formula & space group & method & result & measured \\
\hline
daubréelite (iron thiochromite) & - & revTPSS & lattice parameter a 9.879 angstrom & a = 9.966 Å (daubreeite, spinel type, 298 K, X-ray diffraction) \\
Mg$_3$Al$_2$Si$_3$O$_{12}$ & Ia-3d, No. 230 & HSE06 & calculated smallest direct band-gap energy E$_g$,dir 7.12 eV & band gap = 8.7 eV (pyrope, 300 K, normal-incidence specular reflectance) \\
FeSi-type PdGa & - & rev-vdW-DF2 & lattice parameter a 4.932 angstrom & a = 4.897 Å (295 K, Guinier powder X-ray diffraction) \\
BeBr2 & Ibam & revPBE+D3 & heat of formation -0.91 eV per atom & formation enthalpy = -88.4 kcal/mol (298 K) \\
2H-molybdenum(IV) selenide & - & LDA & isotropic modulus of rigidity 40.1 GPa; Young's modulus of a randomly oriented polycrystal 96.2 GPa; effective isotropic Poisson ratio 0.201; stiffness matrix element C11 196 GPa; stiffness matrix element C12 45.0 GPa; stiffness matrix element C13 13.2 GPa & C11 = 191 GPa (single crystal, micro-Brillouin light scattering), C12 = 49 GPa (single crystal, micro-Brillouin light scattering) \\
aluminium & - & optB86b-vdW & stiffness matrix element C33 113 GPa; stiffness matrix element C44 31.3 GPa; stiffness matrix element C66 31.3 GPa & C44 = 28.3 GPa (at room temperature, on a single crystal) \\
spinel manganese thiochromite & Fd-3m, No. 227 & PBE0 & θ$_{Debye}$ 401 K & - \\
orthorhombic aluminium tungstate & - & r2SCAN, Reuss's bound, as under hydrostatic pressure & compression modulus 52 GPa & - \\